Calculated properties

compound & space group & method & remark & compression modulus [GPa] & experiment \\
\hline
tetragonal CuAs2O4 & No. 135 & BLYP, Reuss's bound, as under hydrostatic pressure & it relaxed far from the starting structure & 2 & - \\
RuO2 & Pa-3 & optB86b-vdW & - & 297 & bulk modulus 399 GPa (cubic Pa-3) \\
rhombohedral Sb & No. 166 & optB86b-vdW & - & 40 & bulk modulus 38.7 GPa (trigonal, single crystal, 298 K, Reuss value from single-crystal elastic constants) \\
AgAuTe4 & P2/c & OFR2 & - & 35 & bulk modulus 41.1 GPa (low-pressure monoclinic P2/c, single crystal, 300 K, high-pressure XRD) \\
C15 Laves phase TaV2 & - & revPBE & - & 190 & bulk modulus 194 GPa (C15, 298 K) \\
zinc-blende BP & F-43m & HSE06+D3 & - & 182 & bulk modulus 173 GPa \\
layered LiCoO2 & No. 166 & B3LYP, Reuss's bound, as under hydrostatic pressure & - & 152 & bulk modulus 149 GPa (powder, high-pressure X-ray diffraction) \\
cubic ScF3 & - & HSEsol & - & 103 & bulk modulus 61 GPa (290 K, neutron powder diffraction) \\
Sr(NO3)2 & Pa-3 & PBE & - & 29 & bulk modulus 33.7 GPa (at 293 K) \\
hcp Y & P63/mmc & MS2 & - & 42 & bulk modulus 41.6 GPa (hexagonal, single crystal, 75 K, Reuss value from single-crystal elastic constants) \\
rhombohedral Bi2Se3 & R-3m & vdW-DF3-opt2 & - & 38 & bulk modulus 32.9 GPa (powder, equation-of-state fit) \\
1T-VSe2 & No. 164 & PBEsol, Reuss's bound, as under hydrostatic pressure & - & 26 & bulk modulus 46.5 GPa (1T trigonal, 300 K, high-pressure powder x-ray diffraction) \\
NaCaB5O6(OH)6·5H2O & P-1 & PBEsol & - & 43 & - \\
rutile MnF2 & - & BLYP & - & 81 & bulk modulus 85 GPa (rutile, 298 K, pressure derivative fixed at 4.2, high-pressure X-ray diffraction) \\
Zr2InC MAX phase & P63/mmc & r2SCAN+rVV10 & - & 130 & bulk modulus 127 GPa (MAX phase) \\
matlockite-type PbBrF & - & PBEsol, Reuss's bound, as under hydrostatic pressure & - & 44 & - \\